According to PET-OMAD-S (machine-learned potential), Al<sub>4</sub>SiC<sub>4</sub> in No. 186 (-1.5% equibiaxial strain in (0001)) has a cell volume per atom of 10.9 A^3/atom. Measurements on unstrained Al4SiC4 (P63mc) find a volume of 11.20 Å³/atom (298 K, diffraction).

At the HSE06 level, SnGeO<sub>4</sub> in No. 119 ((001) biaxial strain, ε<sub>∥</sub> = +2%, ε<sub>⊥</sub> = 0) shows a calculated band gap of 2.84 eV.

According to SevenNet-l3i5 (machine-learned potential), Y<sub>3</sub>Ru<sub>2</sub>In in No. 123 ((110) biaxial strain, ε<sub>∥</sub> = +2%, ε<sub>⊥</sub> = 0) has an energy relative to the unstrained structure of 8.592 meV per atom and an average in-plane stress (σ<sub>xx</sub> + σ<sub>yy</sub>)/2 (tensile > 0) of 2.899 GPa.

According to r²SCAN+SOC, TiIrRhCd in No. 216 has a formation energy from the elements of -0.54 eV atom⁻¹.

At the HSE06 level, AuIrS<sub>2</sub> in No. 166 shows a calculated band gap of 2.11 eV.

According to revTPSS, SrGaAs in P3m1 (remark: doubtful: the gap is so narrow that the bands may be inverted) has an electron effective mass of 0.29 m0.

At the r²SCAN+D4+SOC level, Fr<sub>2</sub>ZnF<sub>4</sub> in No. 139 shows a cell volume per atom of 19.7 A^3/atom.

According to HSE06, Mg<sub>5</sub>NiO<sub>6</sub> in No. 12 has a formation energy from the elements of -2.59 eV atom⁻¹.

At the rVV10 level, germanium ditelluride in No. 164 shows a cell volume per atom of 29.4 A^3/atom.

According to PBEsol, Ti<sub>2</sub>Si<sub>5</sub>C<sub>7</sub> in No. 160 has a polycrystalline shear modulus in the Voigt-Reuss-Hill approximation of 87.26 GPa, a VRH-averaged elastic modulus E of 228.9 GPa, an elastic modulus C<sub>11</sub> of 399.2 GPa, an elastic modulus C<sub>12</sub> of 114.0 GPa and an elastic modulus C<sub>13</sub> of 93.69 GPa.

At the r²SCAN+rVV10 level, GeTiS2Se2 in P3m1, No. 156 shows an electronic DOS in a window of about ±0.4 eV centered on the Fermi energy of 0.202 states/eV per atom.

According to M06-HF, rock-salt magnesium selenide ((110) biaxial strain, ε<sub>∥</sub> = +4.5%, ε<sub>⊥</sub> = 0) has a calculated band gap of 6.98 eV. Measurements on unstrained MgSe (zinc blende, F-43m) find a band gap of 4.05 eV (300 K).

At the PBEsol level, SrCuIn in No. 12 shows a bulk modulus B of 38 GPa.

At the vdW-DF-cx level, AuPSeS in No. 1 (remark: doubtful: it includes the strain energy of another functional's geometry) shows a mixing enthalpy with respect to Pm AuPS<sub>2</sub> and Pm AuPSe<sub>2</sub> of 1.344 meV per atom.

According to r²SCAN, copper(I) phosphate in No. 164 (remark: doubtful: it includes the strain energy of another functional's geometry) has a formation energy from the elements of -1.26 eV atom⁻¹.

According to r²SCAN+rVV10, MgZn2S3 in P3m1 (remark: doubtful: it includes the strain energy of another functional's geometry) has a formation energy from the elements of -1.22 eV atom⁻¹.

At the LDA (VWN) level, LaCo2Ge2 in I4/mmm (on the lattice of LaAu2Ge2) shows an electronic DOS in a window of about ±0.2 eV centered on the Fermi energy of 0.848 states/eV per atom, a spin polarisation in the vicinity of the Fermi level of 10.64 % and a largest on-site spin moment of 0.748 μ_B.

According to OFR2, TaPt<sub>2</sub>SSe<sub>5</sub> in No. 156 (at a pressure of 2 GPa) has an electronic DOS in a window of about ±0.2 eV centered on the Fermi energy of 0.292 states/eV per atom.

At the WC level, Fe<sub>3</sub>Ge in No. 225 (+3% equibiaxial strain in (110)) shows an electronic DOS in a window of about ±0.2 eV centered on the Fermi energy of 0.901 states/eV per atom, an average electron speed at the Fermi level of 2.994 10⁵ m/s, a spin polarisation in the vicinity of the Fermi level of -24.28 % and a largest on-site spin moment of 2.562 μ_B. In the lab, unstrained Fe3Ge (Pm-3m) shows an ordered moment of 2.2 μB (for Fe, by magnetisation measurements).

At the r²SCAN+rVV10 level, NbMoSeTe<sub>3</sub> in No. 156 (+1.5% equibiaxial strain in (0001)) shows a frequency of the lowest Γ-point optical mode (negative values denote imaginary frequencies) of 21.55 cm⁻¹.

According to PET-OMat-S (machine-learned potential), spinel cadmium indate in No. 227 (-1% equibiaxial strain in (110)) has an energy relative to the unstrained structure of 1.787 meV per atom and an average in-plane stress (σ<sub>xx</sub> + σ<sub>yy</sub>)/2 (tensile > 0) of -1.940 GPa.

According to PBEsol, PdPtTe<sub>10</sub> in No. 2 has a formation energy from the elements of -0.15 eV atom⁻¹.

According to AM05, MgBeSe<sub>2</sub> in No. 115 (remark: doubtful: it includes the strain energy of another functional's geometry) has a mixing enthalpy with respect to F-43m MgSe and F-43m BeSe of 74.31 meV per atom.

According to MS-B86bl, TiWP in No. 59 has an electronic DOS in a window of about ±0.2 eV centered on the Fermi energy of 0.592 states/eV per atom.